Within DFT-HSE06, Hf6SnBi2 (P-62m) is found to have a calculated band gap of 0.0 eV.

Within PBEsol+DMFT, Rh2Pd3 (R-3m) (-0.8% uniaxial strain along [1-100]) is found to have a calculated band gap of 0.0 eV.

Within DFT-HSE06, Cd5Hg2Se7 (R3m) is found to have a calculated band gap of 0.8 eV.

Within SCAN0, Ba₃In₂O₆ (I4/mmm) (under biaxial strain of -1.6% in the (001) plane) is found to have a calculated band gap of 3.2 eV. Measurements on unstrained Ba3In2O6 (tetragonal, I4/mmm) find a band gap of 2.8 eV (powder).

RhCo2Ni (Pmm2) was studied in PBEsol+DMFT, where its calculated band gap equals 0.0 eV.

Sr₂HfO₄ (I4/mmm) (at p = 15 GPa) was studied in DFT-HSE06, where its calculated band gap equals 5.4 eV.

Within DFT-PBEsol, Mg₆SeS₂Te₃ (P31m) (under biaxial strain of +1% in the (0001) plane) is found to have a calculated band gap of 1.6 eV.

Within DFT-HSE06, CdSbO2Cl (C2/m) is found to have a calculated band gap of 3.1 eV.

Within LDA (VWN), 4H-zinc sulfide ([0001]–[11̄00] shear strain: +5.4%) is found to have a calculated band gap of 1.7 eV. Experiment gives unstrained ZnS (4H, P63mc) a band gap of 3.85 eV.

PdNiInSn (P4mm) (in the unit cell of PdNiInBi) was studied in DFT-r2SCAN, where its calculated band gap equals 0.0 eV.

Within evGW0@r2SCAN, TlAlPAs (Cm) (in the unit cell of InAlPAs) is found to have a calculated band gap of 1.1 eV.

Within HSEsol+SOC, Cd₄Sb₂Se (I4/mmm) (in the unit cell of Cd₄Sb₂S) is found to have a calculated band gap of 0.0 eV.

Hf₆Ga₂C (P4/mmm) (in the unit cell of Ti₆Ga₂C) was studied in DFT-PBEsol, where its calculated band gap equals 0.0 eV.

Within HSE03, Sc₈AsP₃Sb₄ (I4/mmm) is found to have a calculated band gap of 0.0 eV.

C₁₇H₁₃F₃O₅S (P1̄) was studied in HISS, where its calculated band gap equals 2.5 eV.

In₃Cu₂Co₂Sb₃ (P3m1) was studied in optPBE-vdW, where its calculated band gap equals 0.0 eV.